With rSCAN, we obtain for scandium phosphide (#194) (remark: doubtful: it includes the strain energy of another functional's geometry) a formation energy of -1.6 eV per atom. In experiments on ScP (Fm-3m), the formation enthalpy is -343 kJ/mol, or -1.78 eV/atom (298 K, Knudsen effusion at 1767-2209 K).
Calculations on TaNbN2 (Pmm2) with r2SCAN (remark: doubtful: it includes the strain energy of another functional's geometry) yield a formation energy of -1.3 eV per atom.
Calculations on Al4NPAs2 (Pmm2) with LDA (remark: doubtful: it includes the strain energy of another functional's geometry) yield a formation energy of 0.0 eV per atom.
Calculations on Fe5Co4Pd (P4/m) with r2SCAN (remark: doubtful: it includes the strain energy of another functional's geometry) yield a formation energy of -0.1 eV per atom.
With PBEsol, we obtain for CsCdN3O6 (#146) a formation energy of -0.8 eV per atom.
With rVV10, we obtain for spinel magnesium indium oxide a formation energy of -2.0 eV per atom.
With PET-OMAD-S (machine-learned potential), we obtain for Ta3W2C5 (#139) a formation energy of -0.3 eV per atom.
Calculations on Cs2TaNbO6 (#225) with LDA (remark: doubtful: it includes the strain energy of another functional's geometry) yield a formation energy of -2.7 eV per atom.